First-principles data

[PET-OMat-S (machine-learned potential)] PtTa [Pmma, #51]: volume = 16.5 Å³ per atom
[PBEsol+D3] γ-InSe [R3m], +3% shear strain between [1-100] and [0001] (remark: without LO-TO splitting): top optical phonon = 234 cm⁻¹ [expt.: unstrained InSe (gamma (layered), R3m): highest zone-centre phonon = 227 cm⁻¹ (Raman)]
[mTASK] BaAs2B2O7 [R32, #155], in the BaSb2B2O7 lattice: calculated band gap = 5.65 eV
[PBE0] HgSiF6 [R-3, #148] (remark: without LO-TO splitting): top optical phonon = 694 cm⁻¹